Calculated properties

When RuLaSi3 in I4mm, #107 is calculated with PBE, the V/N is 18.4 Å3/atom.
When zinc blende aluminium phosphide in F-43m, #216 is calculated with PET-MAD-S 1.6 (machine-learned potential), the V/N is 20.5 Å3/atom.
When L10 CuAu is calculated with PBEsol, the V/N is 14.2 Å3/atom. Measurements on it find a volume of 14.39 Å³/atom (diffraction).
When β-cristobalite silicon dioxide in I-42d, #122 (-1% isotropic strain within the (001) plane) is calculated with Vashishta (force field), the V/N is 14.3 Å3/atom. Measurements on unstrained SiO2 (P3221) find a volume of 12.56 Å³/atom (298 K, diffraction).